Computed values

revPBE predicts that R8 germanium has a mean atomic volume of 22 Å³/atom. Experimentally, Ge (Fd-3m) has a volume of 22.64 Å³/atom (298 K, diffraction).

GGA-PBEsol predicts that Rb2Pd3S4 [Fmmm] has a mean atomic volume of 24 Å³/atom.

PET-OMat-S (machine-learned potential) predicts that SnSi₂O₆ [C222, No. 21] has a mean atomic volume of 17 Å³/atom.

PET-OMat-S (machine-learned potential) predicts that zinc-blende cadmium sulphide has a mean atomic volume of 26 Å³/atom. In experiments on it, the volume is 24.81 Å³/atom (diffraction).

GFN1-xTB (tight binding) gives Ga₆AlN₇ [C2/m, No. 12] (+0.5% (100) biaxial strain) (remark: doubtful: it relaxed to a cell whose proportions differ from the given one's by over 8%) a mean atomic volume of 11 Å³/atom.

DFT-LDA predicts that FeNiS₄ [P2/m, No. 10] has a mean atomic volume of 13 Å³/atom.

GGA-PBE predicts that cubic CsPbF3 [Pm-3m] has a mean atomic volume of 23 Å³/atom. As measured, CsPbF3 (Pm-3m) has a volume of 21.77 Å³/atom (diffraction).

SevenNet-0 (machine-learned potential) gives Mo3Al8 [C2/m] (-3% uniaxial strain along [010]) (remark: doubtful: it relaxed to a cell whose proportions differ from the given one's by over 8%) a mean atomic volume of 15 Å³/atom.

GGA-PBEsol gives CaMgCuS3 [P-6] a mean atomic volume of 20 Å³/atom.

PBE+U gives EuHfSSe₂ [Pnma, No. 62] a mean atomic volume of 25 Å³/atom.

SevenNet-l3i5 (machine-learned potential) predicts that Ti3NbO8 [P2/m] (+3% biaxial strain in the (100) plane) has a mean atomic volume of 11 Å³/atom.

GGA-PBE predicts that ordered Ge₀.₂₅Si₀.₇₅O₂ [P2/m, No. 10] (-1.2% axial strain in the [100] direction) has a mean atomic volume of 8 Å³/atom.

GGA-PBEsol predicts that ordered InAl₀.₅Ga₀.₅O₃ [R3, No. 146] (+2% (0001) biaxial strain) has a mean atomic volume of 11 Å³/atom.

PET-OMAD-S (machine-learned potential) predicts that CdZnSSe [P3m1] (at 4 GPa) has a mean atomic volume of 22 Å³/atom.

GGA-PBEsol gives PbTiN₂ [P4/nmm, No. 129] a mean atomic volume of 14 Å³/atom.

SevenNet-0 (machine-learned potential) gives Sr₂NbTiO₆ [P4/mmm, No. 123] (at 16 gigapascals) a mean atomic volume of 12 Å³/atom.